Simulation summary

| Formula | Space group | Case | Theory | Result | measured |
|---|---|---|---|---|---|
| K5NaS3 | Amm2 | - | HSEsol | calculated minimum direct band gap 3.17 eV; volumetric mass density 2.10 g/cc; energy relative to competing phases 27 meV/atom | - |
| cotunnite-type PbBr2 | - | - | hybrid DFT (HSE06) | calculated minimum direct band gap 4.14 eV | band gap = 4.23 eV (from exciton spectrum) |
| Cs2Pa(O2)F5 | C2/c | - | hybrid DFT (HSE06) | calculated minimum direct band gap 4.60 eV | - |
| layered Li2MnO3 | - | - | hybrid DFT (HSE06) | calculated minimum direct band gap 4.29 eV; volumetric mass density 3.96 g/cc | optical gap = 2.03 eV (roughly, at an unstated temperature, from the optical absorption edge), density = 3.9 g/cm³ (monoclinic) |
| defect chalcopyrite ZnAl2Te4 | - | - | hybrid DFT (HSE06) | calculated minimum direct band gap 2.53 eV | - |
| manganite (MnO(OH)) | - | - | r2SCAN+U | calculated minimum direct band gap 1.77 eV | - |
| MnCrO4 | No. 29 | - | r2SCAN+U | calculated minimum direct band gap 0.49 eV | - |
| AgSn3SbTe5 | No. 156 | - | hybrid DFT (HSE06) | calculated minimum direct band gap 0.34 eV | - |
| Nowotny–Juza LiMgAs | - | - | hybrid DFT (HSE06) | calculated minimum direct band gap 2.55 eV | - |
| BaAlSnH | No. 156 | - | hybrid DFT (HSE06) | calculated minimum direct band gap 1.63 eV; volumetric mass density 4.85 g/cc | - |
| Sn2SiO6 | No. 136 | - | DFT (PBE) | calculated minimum direct band gap 1.34 eV | - |
| K3LiPt2O6 | No. 12 | no spin | DFT (PBE) | calculated minimum direct band gap 1.81 eV | - |
| Cu3VTeS3 | No. 160 | - | hybrid DFT (HSE06) | calculated minimum direct band gap 2.02 eV | - |
| Ba2CrWO6 | No. 139 | - | r2SCAN+U | calculated minimum direct band gap 1.17 eV | - |
| Ca2CuO3 | No. 63 | - | DFT (r2SCAN) | calculated minimum direct band gap 1.35 eV | - |
| CsAl(CO3)2 | No. 167 | - | DFT (r2SCAN) | calculated minimum direct band gap 5.43 eV | - |